DFT results

Within LDA, KAlSnO4 in I-4 (remark: doubtful: it relaxed to a cell whose proportions differ from the given one's by over 8%) is found to have a hole mass (harmonic mean over directions) of 3.958 m_e.
Within r2SCAN+D4, Al2AsB2N3 in Cmm2 is found to have a formation energy of -0.45 eV/atom.
Within GGA-PBEsol, Al5AsP4 in I-4 is found to have a transverse speed of sound in a polycrystal of 4.091 km/s and an elastic Debye temperature of 491.8 K.
AsGa3Se3Te3 in R3m was studied in LDA, where its computed band gap equals 0.00 eV.
Ga2MgO6Zn2 in R3m was studied in optB88-vdW, where its formation energy equals -2.16 eV/atom.
MgScCu2 in Fm-3m was studied in LDA, where its volume equals 15.0 Å³/atom.
InNi2Sn in P4/mmm was studied in HSE, where its density of states within about 0.4 eV of the Fermi level equals 0.235 states/eV per atom.
Within GGA-PBEsol, OTi6 in P-31m (+1% uniaxial strain along [11-20]) is found to have a density of states within about 0.2 eV of the Fermi level of 0.758 states/eV per atom, an energy relative to the unstrained cell of 0.720 meV/atom and a uniaxial stress, positive in tension of 1.578 GPa.
Within r²SCAN, lead sesquioxide (Pb2O3) in P2_1/c (at 4 GPa) is found to have a computed smallest direct gap of 1.550 eV.
Al2Ga3InN6 in Pmm2 was studied in GGA-PBEsol (remark: without LO-TO splitting), where its highest zone-center phonon frequency equals 752 cm-1.
S2Sc3 in R-3m was studied in r2SCAN+SOC, where its density of states within about 0.2 eV of the Fermi level equals 0.854 states/eV per atom.
BCoNY in P4/nmm was studied in MS1, where its density of states within about 0.2 eV of the Fermi level equals 0.217 states/eV per atom.
Within LDA+U, SSe3Sn2Zn2 in R3m is found to have a volume of 25.1 Å³/atom.
ZrWSe3Te in P3m1 (at 4 GPa) was studied in rVV10, where its lowest optical phonon at the zone centre (negative if imaginary) equals 26.15 cm⁻¹.
Within rVV10, Bi2Hg3I2 in P-1 (remark: doubtful: it relaxed to a cell whose proportions differ from the given one's by over 8%) is found to have a density of states within about 0.2 eV of the Fermi level of 0.074 states/eV per atom, a shear modulus (Hill average) of 5.83 GPa, a Young's modulus (Hill average) of 15.94 GPa and a Poisson's ratio (Hill average) of 0.366.
AlRh3Y2 in R-3m was studied in r²SCAN, where its volume equals 17.8 Å³/atom.
Within r2SCAN+D3(BJ), WMo2S5Te in P3m1 (-0.5% biaxial strain in the (0001) plane) is found to have a strain normal to the (0001) plane of 0.289 %.
C2GaTi3 MAX phase was studied in mBEEF, where its computed band gap equals 0.00 eV.
Within GGA-PBEsol, SrBe2P2 in I4/mmm (remark: doubtful) is found to have a static dielectric constant of 26.2.
H2SSr2 in P-3m1 (on the lattice of Ba2SH2) was studied in HSE06+BSE, where its binding energy of the lowest direct exciton equals 0.819 eV, its energy of the lowest bright exciton equals 3.335 eV and its refractive index at 589 nm with excitons equals 2.247.
HgTe in P3221 (+2% biaxial strain in the (11-20) plane) was studied in GGA-PBEsol (remark: without LO-TO splitting), where its highest zone-center phonon frequency equals 163 cm-1. Experimentally, HgTe (zinc blende, F-43m) has a highest zone-centre phonon of 116 cm⁻¹ (film, 1.5 K, resonant Raman scattering).
Within r²SCAN, Al7As2P5 in R3m (remark: without LO-TO splitting) is found to have a highest zone-center phonon frequency of 481 cm-1.
Cu2MgS2Se2Si in C2 was studied in PET-OMAD-S (machine-learned potential), where its shear modulus (Hill average) equals 26.10 GPa, its Young's modulus (Hill average) equals 69.94 GPa, its Poisson's ratio (Hill average) equals 0.340, its longitudinal speed of sound in a polycrystal equals 5.055 km/s, its transverse speed of sound in a polycrystal equals 2.490 km/s and its elastic Debye temperature equals 307.7 K.
HfI6V in P-31m was studied in r²SCAN (remark: not the ground state), where its hole mass (harmonic mean over directions) equals 1.633 m_e and its largest spin moment on one atom equals 2.670 μB.
Br5Cs2HfI in I4mm (+2% uniaxial strain along [110], other dimensions held) was studied in GGA-PBEsol, where its lowest optical phonon at the zone centre (negative if imaginary) equals 17.34 cm⁻¹, its mean electronic relative permittivity equals 3.581 and its long-wavelength refractive index (mean over directions) equals 1.892.
Within r²SCAN, MgTe4Zn3 in Pmm2 is found to have a computed band gap of 1.96 eV. In the lab, MgTe4Zn3 (alloy, F-43m) shows a band gap of 2.4 eV (UV-vis-NIR transmittance).
Within GGA-PBEsol, SrMgInAl2 in Imm2 is found to have a lowest optical phonon at the zone centre (negative if imaginary) of 92.72 cm⁻¹, an electron-phonon coupling constant λ of 0.267 and an electrons' mean free path at 300 K of 14.02 nm.
Au2MgSSe3Si in Cm was studied in GGA-PBEsol, where its formation energy equals -0.39 eV/atom.
Pd2ScZn2 in C2/m was studied in WC, where its formation energy equals -0.66 eV/atom.
barium metavanadate (BaV2O6) in C2/m was studied in PET-OMat-S (machine-learned potential), where its lowest optical phonon at the zone centre (negative if imaginary) equals 62.97 cm⁻¹.
Ag10PtAu in Fmmm (+1.5% biaxial strain in the (100) plane) was studied in r²SCAN, where its volume equals 17.4 Å³/atom.
V2Pd in P4/nmm was studied in GGA-PBEsol, where its elastic constant C33 equals 254.7 GPa, its elastic constant C44 equals 51.14 GPa, its Drude plasma energy (mean over directions) equals 4.582 eV, its Drude plasma energy (in the basal plane) equals 5.191 eV, its Drude plasma energy (along c) equals 3.017 eV and its resistivity times mean free path, ρλ (mean over directions) equals 9.063 10⁻¹⁶ Ω m².